Calculated properties

Q: What does PBEsol give for the barium aluminum selenide BaAl4Se7 (space group Pc, #7)?
A: The volume is 25.9 Å3/atom.
In the lab, BaAl4Se7 (Pc) shows a volume of 25.32 Å³/atom (93 K, diffraction).

Q: What does r²SCAN+rVV10 give for FeAl intermetallic (space group Pm-3m, #221)?
A: The volume is 12.5 Å3/atom.
Experiment gives it a volume of 12.32 Å³/atom (diffraction).

Task: estimate the SCAN result for OsGe2 (space group C2/m).
Answer: volume 15.4 Å3/atom

Task: estimate the r²SCAN+U result for layered LiVO2.
Answer: volume 8.9 Å3/atom

Q: What does r²SCAN0 give for β-Nb3Br8?
A: The volume is 27.0 Å3/atom.
As measured, it has a volume of 25.64 Å³/atom (diffraction).

Task: estimate the MS2 result for Tl2SeO4 (space group Pnma, #62) (remark: it relaxed far from the starting structure).
Answer: volume 18.8 Å3/atom
When Tl2SeO4 (Pnma) is measured, the volume is 18.91 Å³/atom (diffraction).

Q: What does MS2 give for tetragonal SrC2 (space group I4/mmm, #139)?
A: The volume is 18.9 Å3/atom.
When it is measured, the volume is 19.09 Å³/atom (diffraction).

Task: estimate the LAK result for spinel CdFe2O4 (space group Fd-3m).
Answer: volume 12.2 Å3/atom

Q: What does BLYP give for the indium bromide InBr3 (space group C2/m, #12) (remark: it relaxed far from the starting structure)?
A: The volume is 63.1 Å3/atom.
As measured, InBr3 (C2/m) has a volume of 30.33 Å³/atom (diffraction).

Q: What does PBE give for Heusler Ni2NbGa (space group Fm-3m)?
A: The volume is 13.4 Å3/atom.

Task: estimate the r²SCAN result for CaC2-type BaO2.
Answer: volume 16.6 Å3/atom
Experimentally, BaO2 (I4/mmm) has a volume of 16.52 Å³/atom (diffraction).

Task: estimate the r²SCAN+rVV10 result for face-centered cubic Sr.
Answer: volume 56.2 Å3/atom
Measurements on Sr (Fm-3m) find a volume of 56.32 Å³/atom (diffraction).

Q: What does vdW-DF3-opt2 give for antifluorite Na2Te?
A: The volume is 31.8 Å3/atom.
In the lab, it shows a volume of 32.42 Å³/atom (diffraction).

Q: What does PBEsol give for spinel CdIn2O4?
A: The volume is 13.9 Å3/atom.
In the lab, it shows a volume of 13.75 Å³/atom (diffraction).

Q: What does PBE give for D022 TaAl3 (space group I4/mmm)?
A: The volume is 15.9 Å3/atom.
Measurements on TaAl3 (I4/mmm) find a volume of 15.75 Å³/atom (293 K, diffraction).

Q: What does r²SCAN+U give for Magnéli phase V5O9?
A: The volume is 10.1 Å3/atom.
Experiment gives it a volume of 9.99 Å³/atom (diffraction).